Computed values

Within r2SCAN+U, TiTa2O6 (C2/m) is found to have a Ti 3d partial density of states at the Fermi level per eV per Ti atom of 0.52, a Ta 5d partial density of states at the Fermi level per eV per Ta atom of 0.74 and an O 2p partial density of states at the Fermi level per eV per O atom of 0.032.
Within r²SCAN, Hf2CrFe3 (R-3m) is found to have an elastic stiffness C11 of 274 GPa, an elastic stiffness C12 of 96.5 GPa, an elastic stiffness C13 of 83.2 GPa, an elastic stiffness C33 of 235 GPa, an elastic stiffness C44 of 67.0 GPa and an elastic stiffness C14 of 5.7 GPa.
Within r²SCAN, cubic Mg₂NiPd (Fm3̄m) is found to have a Ni 3d partial density of states at the Fermi level per eV per Ni atom of 0.59 and a Pd 4d partial density of states at the Fermi level per eV per Pd atom of 0.21.
Within r²SCAN, hexagonal Mg₃Ir (P6₃cm) is found to have an absorptive part of the interband relative permittivity at 3 eV of 12 and an absorptive part of the interband relative permittivity at 5 eV of 4.2.
Within r²SCAN, Ba3AcIr2O9 (P63/mmc) is found to have a Ba 5p PDOS per atom integrated over occupied states of 5.9, a centre of gravity of the occupied Ba 5p states with respect to the Fermi energy of -12.40 eV, an Ac 6d PDOS per atom integrated over occupied states of 1.3, a centre of gravity of the occupied Ac 6d states with respect to the Fermi energy of -3.40 eV, an Ac 5f PDOS per atom integrated over occupied states of 0.6 and a centre of gravity of the occupied Ac 5f states with respect to the Fermi energy of -2.79 eV.
Within r²SCAN, Sr3Au2Ga9 (Immm) is found to have an Au 5d PDOS per atom integrated over occupied states of 9.6, a centre of gravity of the occupied Au 5d states with respect to the Fermi energy of -5.02 eV, a Ga 4s PDOS per atom integrated over occupied states of 1.2, a centre of gravity of the occupied Ga 4s states with respect to the Fermi energy of -6.36 eV, a Ga 4p PDOS per atom integrated over occupied states of 2.3 and a centre of gravity of the occupied Ga 4p states with respect to the Fermi energy of -3.09 eV.
tetragonal CsPb2Cl5 (I4/mcm) was studied in r2SCAN+rVV10, where its G-modulus equals 12.3 GPa, its Young's modulus equals 30.8 GPa, its Poisson's ratio equals 0.25, its ρ equals 5.08 g/cm³, its B equals 18.2 GPa and its A^U equals 0.85. Experimentally, it has a bulk modulus of 13.1 GPa (tetragonal layered, single crystal, 300 K, high-pressure single-crystal X-ray diffraction).
cubic Rb₄PbCu₃F₁₂ (Im3̄m) was studied in r2SCAN+U, where its (V_xx − V_yy)/V_zz at the Cu site equals 0.00, its size of the Cu NMR quadrupolar coupling C_Q equals 153 MHz and its position of the highest-frequency peak in the copper NQR spectrum equals 76.7 MHz.